LAK predicts that orthorhombic MnFe2Ni9 (#65) ((100)-plane biaxial strain: +1.5%) has a net magnetization of 1.38 μB per atom.
r2SCAN meta-GGA gives RbCuCrN2 (P-4m2) a net magnetization of 0.40 μB per atom.
DFT-LDA predicts that Fe2NiB3 (Cmcm) (-4.5% biaxial strain in the (001) plane) has a net magnetization of 0.00 μB per atom.
PBE+U predicts that cubic Eu6Zn23Sb (#225) has a net magnetization of 0.00 μB per atom.
rSCAN gives orthorhombic NiCu (#59) ((001)-plane biaxial strain: +1.5%) a net magnetization of 0.19 μB per atom.
PBE+U gives trigonal NaLi2Cr6O12 (#147) a net magnetization of 0.71 μB per atom.
r2SCAN meta-GGA predicts that hexagonal CsNiP3O9 (#188) has a net magnetization of 0.14 μB per atom.
r2SCAN meta-GGA predicts that tetragonal NaMnAs (#129) has a net magnetization of 0.00 μB per atom.
GGA-PBEsol gives tetragonal CuZn5O6 (#115) a net magnetization of 0.08 μB per atom.
GGA-PBEsol predicts that LiMnVF6 (P42nm) (-2.25% biaxial strain in the (110) plane, other dimensions held) has a net magnetization of 0.78 μB per atom.
PBE+U predicts that trigonal SrBVO5 (#152) has a net magnetization of 0.00 μB per atom.
r2SCAN meta-GGA gives Ba2ZnReO6 (Fm-3m) a net magnetization of 0.10 μB per atom. In experiments on it, the saturation moment per atom is 0.024 μB (powder, 2 K, SQUID magnetometry).